Simulation summary

cubic perovskite KZnF3, +3% biaxial strain parallel to (001), zero out-of-plane strain / GW (G0W0 from r2SCAN) / theoretical energy band gap: 7.59 eV
tetragonal In2Al3P5 [I-4m2, tetragonal] / HSE06 / theoretical energy band gap: 2.28 eV
Au2MnZrSe4 [Fmm2] / HSE06 / theoretical energy band gap: 1.58 eV
Lu2SiSe [R-3m] / optB88-vdW / theoretical energy band gap: 0.00 eV
L12 Pt3Ti [Pm-3m] / LDA / theoretical energy band gap: 0.00 eV
monoclinic InGaY4As6 [Cm, monoclinic] / HISS / theoretical energy band gap: 0.19 eV
paramontroseite VO2, ε_biax = -2.4% in the (010) plane / HSE12s (remark: doubtful) / theoretical energy band gap: 2.00 eV; vs measured: unstrained VO2 (P21/c): band gap = 0.7 eV (300 K)
trigonal HfV3Si2C2 [P3m1, trigonal] / LDA / theoretical energy band gap: 0.00 eV
orthorhombic MgSiP2 [Pna21, orthorhombic] / sX-LDA / theoretical energy band gap: 2.14 eV; vs measured: MgSiP2 (I-42d): band gap = 2.2 eV
monoclinic MgPb2SnS4 [P2/m, monoclinic] / SCAN+rVV10 / theoretical energy band gap: 0.00 eV
monoclinic Zr2TaCN [C2, monoclinic], cell parameters taken from Zr2VCN / r2SCAN-L / theoretical energy band gap: 0.00 eV
orthorhombic S [C2221, orthorhombic] / HSE06+D3 / theoretical energy band gap: 2.90 eV; vs measured: S (native sulfur, Fddd): band gap = 2.6 eV (approximate)